Computed values

1. alpha-Li2IrO3 [C2/m]: r2SCAN0 cell parameter a 5.149 Å, unit cell dimension b 8.788 Å, lattice constant c 5.066 Å, unit cell parameter beta 110.13 deg; vs lab value: a = 5.17, b = 8.937, c = 5.123 Å (powder XRD, on the paper's own axes)